DFT results

compound  symmetry  system  theory  remark  cell volume per atom [Å³ per atom]  experiment
AsN2O2Sb  P1  -  vdW-DF-cx  -  16.6  -
S2Se4Sn2W  P3m1  -  r2SCAN+rVV10  -  23.4  -
BaLa2Mg3  P4/mmm  -3% uniaxial strain along [110]  HSE06  -  34.2  -
Al2BiLaO6  Imm2  -1.5% uniaxial strain along [100]  PBEsol  -  10.7  -
Be2Se4TeZn3  R3m  -2% biaxial strain in the (11-20) plane  PBEsol  -  20.7  -
Au2InSn3  P-6m2  -  HSE06  doubtful: it relaxed to a cell whose proportions differ from the given one's by over 8%  24.2  -
Ca2SnF8  C2/m  -  MACE-MPA-0 (machine-learned potential)  -  14.7  -
MoPtRuTa  Pmmm  -  OFR2  -  15.2  -
AgAl4Cu3Ta4  P2/m  -  EAM (force field)  doubtful: it relaxed to a cell whose proportions differ from the given one's by over 8%  15.8  -
LaRhScSi2  I-4m2  -  PBEsol  -  19.0  -
CoIn2Ir3Zr2  C222  +3% biaxial strain in the (010) plane  r2SCAN+rVV10  -  16.7  -
phosphorus mononitride (PN)  C2/m  -  HSE06+D3(BJ)  -  19.4  -
AlGa2LaPt  Imm2  -  SevenNet-l3i5 (machine-learned potential)  -  20.4  -
tetragonal scheelite BVO  -  +2% biaxial strain in the (001) plane  PBEsol  -  12.8  unstrained BiVO4 (Pbcn): volume = 13.51 Å³/atom (diffraction)
ordered FrTlI1.5Br0.5  Pm  -1% uniaxial strain along [001]  HSE06  -  51.1  -
O8Si2TaY  I-4m2  -  r2SCAN  -  11.0  -
AgAl3CaGe2La2  Amm2  -  MS-PBEl  -  22.8  -
AgAu2Bi3In2  C222  -  SevenNet-l3i5 (machine-learned potential)  doubtful: it relaxed to a cell whose proportions differ from the given one's by over 8%  26.0  -
ordered Cs1.5Rb0.5AuP  Pm  +3% biaxial strain in the (001) plane  r2SCAN  -  35.1  -
CaCuLaPt  P3m1  -  PET-OMat-S (machine-learned potential)  -  25.6  -
cesium chloride (CsCl)  P6_3/mmc  -  PET-OMat-S (machine-learned potential)  -  44.3  CsCl (Pm-3m): volume = 34.84 Å³/atom (diffraction)
Pd5Co  P4/mmm  -  PET-OMat-S (machine-learned potential)  not the ground state  14.6  -
F2GePb2Te2  P-4m2  -  PET-MAD-S 1.6 (machine-learned potential)  -  26.0  -
Cs2Li4Br5Cl  I-42m  at 1 GPa  PBEsol  -  26.9  -
Al2As3Ga  I-4m2  +1% uniaxial strain along [001]  optPBE-vdW  -  23.9  -
Pt3Ru2  R-3m  -  r2SCAN+SOC  -  14.6  -
CaMgZn2Al  I-4m2  -  r2SCAN  doubtful: two programs disagree under PBEsol  20.6  -
L12 Fe3Pt  Pm-3m  +3% biaxial strain in the (111) plane  PBEsol  -  12.8  unstrained Fe3Pt (Pm-3m): volume = 12.97 Å³/atom (diffraction)
ordered Ga0.4Al0.6P0.8As0.2  Imm2  -  LDA  -  20.3  -
HgMnO2Se2Sr2  Cm  -  r2SCAN  -  22.4  -
CoNbSi  F-43m  +1.5% uniaxial strain along [111]  PET-OMat-S (machine-learned potential)  -  15.1  -
CSiTi2 MAX phase  -  +1% biaxial strain in the (0001) plane  optB86b-vdW  -  13.0  -